Computed values

| crystal | space group | system | measured | functional | cell volume per atom [A^3/atom] |
|---|---|---|---|---|---|
| NaC | No. 142 | - | volume 18.01 Å³/atom (diffraction) | PET-OMAD-S (machine-learned potential) | 18 |
| beta-pyrochlore CsOs2O6 | - | uniaxial strain ∥ [001]: +1% | - | SevenNet-0 (machine-learned potential) | 15 |
| Zn2TeSe | No. 115 | - | - | PET-MAD-S 1.6 (machine-learned potential) | 26 |
| In3GaN4 | Pm | - | - | r²SCAN | 14 |